Computed values

compound & symmetry & experiment & functional & remark & E$_{f}$ [eV atom⁻¹] \\
\hline
GeSi2C2Sn & Cm & - & MS2 & doubtful: it includes the strain energy of another functional's geometry & 0.5 \\
cubic Cs$_{3}$GaCl$_{6}$ (cesium gallium chloride) & Fm$\bar{3}$m & - & PBE+D4 & doubtful: it includes the strain energy of another functional's geometry & -1.7 \\
MoTe2 & P21/m & formation enthalpy -84 kJ/mol (powder, 298.15 K, quoted from O'Hare and Hope) & r2SCAN+rVV10 & - & -0.3 \\
monoclinic intermetallic HfWNi$_{4}$ & C2/m & - & DFT (PBE) & doubtful: it includes the strain energy of another functional's geometry & -0.2 \\